Computed values

Mg2Zn2Se3Te [Cm] / HSE / computed bandgap energy 1.2 eV
monoclinic TaWSi₂ [Pm, No. 6], at the lattice parameters of TaWAl₂ / HSE03 / computed bandgap energy 0.0 eV
tetragonal RbNaMg₂As₂ [P4mm, No. 99] / DFT-LDA / directionally averaged hole effective mass (harmonic mean) 0.578 m_e
AgAlSSe [I212121] / r²SCAN+D3(BJ)-ATM+SOC (remark: doubtful: it includes the strain energy of another functional's geometry) / E_form -0.8 eV/atom
tetragonal Hf₃Ru₂Ir [P4/mmm, No. 123] / r²SCAN / E_form -0.9 eV/atom
cinnabar-type cadmium telluride / DFT-LDA (remark: without LO-TO splitting) / maximum zone-center phonon frequency (no LO-TO splitting) 177 cm⁻¹; vs experiment: CdTe (F-43m): highest zone-centre phonon 141 cm⁻¹ (Raman scattering)
tetragonal YZn₂Al₂ [I4/mmm, No. 139] / r²SCAN / K0 89 GPa
Nb2MoAu [Fm-3m] / DFT-LDA / D(E) averaged from about 0.2 eV below to about 0.2 eV above EF 0.978 states/eV per atom / Fermi velocity averaged over the Fermi surface 3.389 10⁵ m/s / c11 209.8 GPa / c12 235.1 GPa / c44 72.57 GPa
tetragonal Y₂TiInN [P4/mmm, No. 123] / GGA-PBEsol / K0 105 GPa
orthorhombic CaMgC₃ [Pmn2₁, No. 31] / vdW-DF-cx (remark: doubtful: it includes the strain energy of another functional's geometry) / Mg₂C₃–Ca₂C₃ mixing energy (Pnnm endmembers as reference) 10.08 meV per atom
monoclinic Mg₄ZnCdO₆ [C2/m, No. 12] / r²SCAN / E_form -2.4 eV/atom
tetragonal HfMo₂VC₄ [I4/mmm, No. 139] / GGA-PBEsol / c33 699.9 GPa / c44 149.5 GPa / VRH Poisson's ratio 0.249 / polycrystalline longitudinal elastic wave velocity vl 7.790 km s⁻¹ / polycrystalline transverse sound velocity 4.506 km s⁻¹ / Debye temperature from elastic constants 684.7 K
tetragonal CoPt₈ [I4/mmm, No. 139], P = 15 GPa / PET-OMat-S (machine-learned potential) / lowest ω_opt(Γ) (< 0 if imaginary) 99.79 cm⁻¹
rhombohedral BaSrLaRuO₆ [R3, No. 146] / PBE0 (remark: not the ground state) / total magnetic moment per atom 0.3 μB/atom
tetragonal In₃GaAs₄ [P4̄m2, No. 115] / BEEF-vdW / V/N 29 Å^3/atom
AgCu2Sn [Ama2] / PET-MAD-S 1.6 (machine-learned potential) / E_form 0.1 eV/atom
trigonal Cd₃HgS₂Te₂ [P3m1, No. 156], uniaxial strain ∥ [0001]: +1% / N12 / computed bandgap energy 0.0 eV
tetragonal Ag₈Ga [I4/mmm, No. 139] / r²SCAN+rVV10 / V/N 17 Å^3/atom
TaNbV2O10 [Amm2] / HISS / V/N 15 Å^3/atom
monoclinic NaRbBi₂S₄ [C2, No. 5] / GGA-PBEsol (remark: without LO-TO splitting) / maximum zone-center phonon frequency (no LO-TO splitting) 263 cm⁻¹
trigonal MgZn₂O₃ [P3̄m1, No. 164] / RPA@r²SCAN / E_form -2.1 eV/atom
B4P2NSb [P-4m2] / HISS (remark: doubtful) / computed bandgap energy 0.7 eV
LaAg2Zn [R-3m] / GGA-PBEsol / ρ0λ averaged over transport directions 11.52 10⁻¹⁶ Ω m² / basal-plane ρλ 9.172 10⁻¹⁶ Ω m² / ρ0 × λ (∥ c) 23.54 10⁻¹⁶ Ω m² / VRH Poisson's ratio 0.340 / polycrystalline longitudinal elastic wave velocity vl 3.609 km s⁻¹ / polycrystalline transverse sound velocity 1.778 km s⁻¹
triclinic LuAlBr₅Cl [P1, No. 1] / HSE06+D3 / computed bandgap energy 4.9 eV
monoclinic MoSi₃C₄ [Cm, No. 8] / MACE-MPA-0 (machine-learned potential) / G_VRH 93.96 GPa / E_VRH 239.5 GPa / VRH Poisson's ratio 0.275 / polycrystalline longitudinal elastic wave velocity vl 8.447 km s⁻¹ / polycrystalline transverse sound velocity 4.709 km s⁻¹ / Debye temperature from elastic constants 698.1 K
orthorhombic AgCNS [Pnnm, No. 58], -0.75% (001) biaxial strain / DD-RSH-CAM / computed direct band gap 4.973 eV
AgNCO [P21/m] / DFT-LDA (remark: doubtful: it relaxed to a cell whose proportions differ from the given one's by over 8%) / lowest ω_opt(Γ) (< 0 if imaginary) 36.49 cm⁻¹
cubic AlCo₂Ga [Fm3̄m, No. 225] / SOGGA / computed bandgap energy 0.0 eV
monoclinic Ti₂TaNbC₄ [P2/m, No. 10] / r²SCAN+SOC / D(E) averaged from about 0.2 eV below to about 0.2 eV above EF 0.292 states/eV per atom
rhombohedral Au₂In₃Sn [R3m, No. 160] / mBEEF (remark: doubtful: it includes the strain energy of another functional's geometry) / E_form -0.3 eV/atom
rock-salt magnesium oxide, +3% [001]/[110] shear strain / r²SCAN / strain-induced change in total energy 4.089 meV per atom / shear stress 4.701 GPa
monoclinic HgGa₂Se₂Te₂ [C2, No. 5] / PET-OMat-S (machine-learned potential) / G_VRH 16.86 GPa / E_VRH 42.10 GPa / VRH Poisson's ratio 0.249 / polycrystalline longitudinal elastic wave velocity vl 2.935 km s⁻¹ / polycrystalline transverse sound velocity 1.697 km s⁻¹ / Debye temperature from elastic constants 179.5 K